formula & symmetry & system & method & remark & highest optical phonon frequency at Γ [cm^-1] & measured \\
\hline
ordered Cd0.25Zn0.75S & P3m1 & - & PBE & without LO-TO splitting & 326 & - \\
B2 HfCo & Pm-3m & - & PBEsol & not the ground state; without LO-TO splitting & 172 & - \\
germanium disulphide & P4_2/nmc & - & PET-MAD-S 1.6+D3(BJ) (machine-learned potential) & without LO-TO splitting & 455 & - \\
rocksalt burnt lime & Fm-3m & - & LDA & without LO-TO splitting & 294 & highest zone-centre phonon = 295 cm⁻¹ (infrared dielectric response) \\
Co2 Ge1 Zn1 & Fm-3m & - & LDA & without LO-TO splitting & 257 & - \\
Li3 Sc1 Sr1 Te4 & P-43m & - & SevenNet-0+D3(BJ) (machine-learned potential) & without LO-TO splitting & 342 & - \\
HfTa3C2O2 & P3m1 & - & MACE-MPA-0 (machine-learned potential) & without LO-TO splitting & 425 & - \\
ordered Ge0.5Sn0.5Se2 & - & nanosheet, +2.4% biaxial strain in its plane & PBE & without LO-TO splitting & 261 & - \\
wurtzite gallium mononitride & P6_3mc & at 7.5 GPa & Tersoff (force field) & without LO-TO splitting & 827 & GaN (P63mc) at ambient pressure: highest zone-centre phonon = 692 cm⁻¹ (300 K, inelastic x-ray scattering) \\
ordered Ge0.875Sn0.125 & P3m1 & - & PET-OMat-S (machine-learned potential) & without LO-TO splitting & 266 & Ge0.875Sn0.125 (alloy, diamond cubic, biaxially strained, Fd-3m): highest zone-centre phonon = 295 cm⁻¹ (film, 125 K, Raman spectroscopy) \\
CdI2-type palladium ditelluride & - & at 1.5 GPa & PBE & without LO-TO splitting & 179 & - \\
CsCl-type GdAg & Pm-3m & - & r2SCAN & without LO-TO splitting & 107 & - \\